Calculated properties

Within r2SCAN, cubic Sr2Si in Fm-3m (-0.8% biaxial strain in the (001) plane) is found to have a V/N of 36.5 Å3/atom. Experiment gives unstrained Sr2Si (Pnma) a volume of 33.35 Å³/atom (diffraction). ordered Sn0.1Ge0.3Si0.6 in Imm2, orthorhombic was studied in PET-MAD-S 1.6 (machine-learned potential) (remark: without LO-TO splitting), where its maximum zone-center phonon frequency (no LO-TO splitting) equals 484 cm^-1.